{"formula": "Tl2Cu2ZrTe4", "sg": "C222", "case": "no spin", "xc": "r²SCAN", "volume [Å³ per atom]": 30.1}
{"formula": "manganese phosphide", "sg": "P4/nmm", "measured": "MnP (Pnma): volume = 12.34 Å³/atom (diffraction)", "xc": "r²SCAN", "volume [Å³ per atom]": 19.6}
{"formula": "CoPdF6", "sg": "R-3", "xc": "r²SCAN", "volume [Å³ per atom]": 12.0}
{"formula": "BaTeO2F2", "sg": "P3_121", "xc": "PBE", "volume [Å³ per atom]": 19.1}